Simulation summary

Q: What does HSE12s give for the (11-20) face of NSnTi2 (space group No. 160) (6.1 Å film) (remark: doubtful: it includes the strain energy of another functional's geometry)?
A: The surface energy is 1.56 J/m².

Q: What does r²SCAN give for BaBiCa2Na3Sb2 (space group No. 38)?
A: The hole mass (harmonic mean over directions) is 0.337 m_e and the energy of mixing from Na3Ba3Sb2Bi and Na3Ca3Sb2Bi in the P-62m structure is 6.146 meV/atom.

Task: estimate the HSE06 result for a Ge atom occupying an Al lattice site (Ge_Al) in AlCo4Nb (space group No. 216) (1 in 4).
Answer: density of states within about 0.4 eV of the Fermi level 0.248 states/eV per atom, spin polarisation near the Fermi level -37.10 %, net spin moment of the cell 23.59 μB and largest spin moment on one atom 1.987 μB

Task: estimate the r2SCAN+rVV10 result for CrPt3Si4Y2 (space group No. 115).
Answer: density of states within about 0.4 eV of the Fermi level 0.340 states/eV per atom, spin polarisation near the Fermi level -1.64 % and largest spin moment on one atom 2.841 μB

Task: estimate the PET-OMat-S+D3(BJ) (machine-learned potential) result for AgCuMgS4Ti (space group No. 82).
Answer: volume 20.5 Å³ per atom

Q: What does r2SCAN+SOC give for a Hf atom occupying a Ta lattice site (Hf_Ta) (site 2 of 2) in MoN4Ta2W (space group No. 10) (1 in 8) (remark: doubtful: it includes the strain energy of another functional's geometry)?
A: The substitution energy is -0.95 eV.

Task: estimate the PBEsol result for AuNbRh (space group No. 107).
Answer: calculated band gap 0.00 eV

Task: estimate the LDA result for a neutral Na vacancy in Na2H4AlO4Cl (space group P4/nmm) (48-atom cell).
Answer: net spin moment of the cell 1 μB and largest spin moment on one atom 0.152 μB

Task: estimate the LDA result for the (110) surface of Zr3FeCu (space group C2/m) (9.1 Å film).
Answer: calculated band gap 0.00 eV

Task: estimate the PBEsol result for NaCoF3 (space group Pnma) (remark: not the ground state).
Answer: calculated band gap 0.00 eV

Task: estimate the MACE-MPA-0 (machine-learned potential) result for BiO8Sc2W (space group No. 65).
Answer: lowest optical phonon at the zone centre (negative if imaginary) 51.58 cm⁻¹

Task: estimate the HISS result for a film, in (110) orientation, of IrSr2 (about 8 Å thick, with Pt for the outermost Ir).
Answer: calculated band gap 0.00 eV

Task: estimate the HSE06 result for a Si atom occupying a Ge lattice site (Si_Ge) (site 2 of 5) in Ge5Sn2 (space group No. 2) (1 in 20).
Answer: density of states within about 0.4 eV of the Fermi level 0.032 states/eV per atom

Task: estimate the HSE06 result for HgMg2Se4Zn (space group No. 121).
Answer: energy of formation -1.00 eV per atom

Task: estimate the r²SCAN result for Cd2Pr (space group No. 191) (remark: doubtful: it relaxed to a cell whose proportions differ from the given one's by over 8%).
Answer: volume 25.8 Å³ per atom
As measured, Cd2Pr (P-3m1) has a volume of 25.29 Å³/atom (diffraction).

Task: estimate the r2SCAN+rVV10 result for the neutral Co vacancy (V_Co) in B3CoW3 (space group No. 63) (42-atom cell).
Answer: density of states within about 0.4 eV of the Fermi level 0.359 states/eV per atom